compound & symmetry & system & theory & remark & ionization energy [eV] & experiment \\
\hline
alpha-GeSe & Pnma & sheet, 1 layer & DFT-LDA & - & 4.77 & GeSe (orthorhombic (GeS-type, Pnma)): ionisation energy 5.47 eV (photoemission) \\
wurtzite mercury telluride (10-10) & - & thickness t = 4.0 Å & r²SCAN & - & 5.22 & HgTe (F-43m): ionisation energy 5.5 eV (photoelectric threshold) \\
MoW2S5Se & Cm, no. 8 & ultrathin sheet, 1 monolayer & PBE+D3(BJ) & doubtful & 5.79 & - \\
Ga2InSb3 (11-20) & P3m1, no. 156 & thickness t = 6.6 Å & GGA-PBEsol & - & 4.62 & - \\
Al2GaSb3 (11-20) & P3m1, no. 156 & thickness t = 4.4 Å & GGA-PBE & - & 5.02 & - \\
alpha-quartz BeF2 & P3121 & (0001) surface, 8.7 Å film & PW91 & - & 9.75 & - \\
Ge2S3Se & - & sheet & r²SCAN & doubtful & 6.17 & - \\
BiSbTe3 & C2/m, no. 12 & ultrathin sheet, 1 monolayer & DFT-LDA & - & 5.36 & - \\
CuAgLi4Sb2 (11-20) & R3m, no. 160 & thickness t = 11.5 Å & GGA-PBE & - & 3.56 & - \\
Sn2AsBr & Pmn21, no. 31 & ultrathin sheet, N = 2 layers & rev-vdW-DF2 & - & 5.26 & - \\
germanium telluride (GeTe) & - & (11-20) slab, thickness ~8 Å, Sn replacing the outermost Ge atoms & rev-vdW-DF2 & - & 4.24 & - \\
Sn3S5Se & Cm, no. 8 & ultrathin sheet, 1 monolayer & DFT-LDA & doubtful & 6.33 & - \\
zinc-blende InSb & F-43m & (110) surface, 13.9 Å film & PBE+D3(BJ) & - & 4.48 & ionisation energy 4.77 eV (single crystal, (110) face, photoelectric threshold) \\
CuPt-ordered In0.5Ga0.5Sb (11-20) & R3m, no. 160 & thickness t = 6.8 Å & PBE+D3 & - & 4.63 & - \\
zinc silicon nitride (ZnSiN2) & R3m, no. 160 & (11-20) slab, thickness t = 6.1 Å & HSE06@PBE & - & 6.65 & - \\
silica (SiO2) & - & (0001) slab, thickness ~7 Å, S replacing the outermost O atoms & GGA-PBEsol & - & 7.13 & - \\
3R-WS2 & R3m & sheet, 1 layer & PBE+D3(BJ) & - & 5.65 & WS2 (R3m): ionisation energy 5.74 eV (film, 1 layer) \\
Pb4SSe2Te & - & sheet & r²SCAN & doubtful & 4.68 & - \\
MoS2 & - & sheet & HSE & - & 6.36 & - \\
anti-Ruddlesden-Popper Ca4P2O (100) & - & thickness t = 4.5 Å & r2SCAN+rVV10 & - & 3.18 & - \\
rock-salt calcium sulfide (001) & - & thickness t = 11.3 Å & GGA-PBEsol & - & 4.86 & - \\
PbGeSSe (100) & Pmn21, no. 31 & thickness t = 8.0 Å & DFT-LDA & - & 4.85 & - \\
NbTaO5 (010) & P21/m, no. 11 & thickness t = 5.7 Å & r²SCAN & - & 6.43 & - \\
SnGe & P3m1 & (11-20) surface, 4.3 Å film, hydrogen-capped & PBEsol+D3(BJ) & - & 4.92 & - \\